First-principles data

- AuZnAs in P63mc: PET-OMat-S (machine-learned potential) B0 66 GPa
- LaLiF4 in P4/mmm, no. 123: PBEsol+U+D3(BJ) (remark: doubtful: the cell is unstable against strain in DFT) stiffness matrix element C11 149.3 GPa, stiffness matrix element C12 52.37 GPa, stiffness matrix element C13 26.03 GPa, stiffness matrix element C33 141.4 GPa, stiffness matrix element C44 -119.2 GPa
- Y2BiO2 in I4/mmm, no. 139: HLE17 mean density of states in a window of roughly ±0.2 eV centred on EF 0.134 states/eV per atom
- BaSeP2O8 in C2/m, no. 12, -4.5% biaxial strain in (001), no Poisson relaxation: HSE06 calculated smallest direct gap 4.334 eV, strain energy per atom 38.66 meV per atom, average in-plane normal stress (+ tensile, − compressive) -10.13 GPa
- Nb3TeS5 in P31m, no. 157: GFN1-xTB (tight binding) (remark: doubtful: it relaxed to a cell whose proportions differ from the given one's by over 8%; without LO-TO splitting) highest phonon wavenumber at q = 0 (without LO–TO splitting) 393 cm-1
- Sc2FeIn in P4/mmm, no. 123: OFR2 mean density of states in a window of roughly ±0.2 eV centred on EF 0.365 states/eV per atom, average electron speed at the Fermi level 4.637 10⁵ m/s
- La5Si4 in C2/m: HSE06 calculated band gap Eg 0.00 eV
- Au2CuTiTe4 in I-42m, no. 121: PBEsol ΔEf -0.10 eV atom⁻¹
- Y8Te3 in C2/m, no. 12: r²SCAN cell parameter a 31.40 Å, length of lattice vector b 4.096 Å, lattice constant c 24.46 Å, mass density 5.495 g/cm^3, nearest-neighbor distance averaged over all atoms 3.157 Å, conventional-cell β 122.8 °; vs measured: a = 31.153, b = 4.07, c = 24.375 Å (296 K, Guinier X-ray powder diffraction, on the paper's own axes)
- Ba2Ag4Sn3Bi in P-4m2, no. 115: r²SCAN mean density of states in a window of roughly ±0.2 eV centred on EF 0.434 states/eV per atom
- ZnCd3Ta2Pd18 in I4mm, no. 107: PET-OMAD-S (machine-learned potential) B0 174 GPa
- In4TeSe2S in P3m1, no. 156: HSE06@PBE calculated smallest direct gap 0.838 eV
- C14N2H6SeS in P1, no. 1: DD-RSH-CAM calculated smallest direct gap 2.744 eV
- Mg2CrTaN4 in P2/m, no. 10, +0.75% uniaxial deformation along [100]: r²SCAN magnetization M 0.00 Bohr magnetons per atom
- CoCu2Pt2Pd4 in Imm2, no. 44: PET-OMat-S (machine-learned potential) ΔEf -0.06 eV atom⁻¹
- CrSn2 in P6_222, no. 180: r²SCAN mean density of states in a window of roughly ±0.2 eV centred on EF 0.575 states/eV per atom, near-EF spin polarization -4.88 %, largest single-site spin moment (m_max) 3.924 μB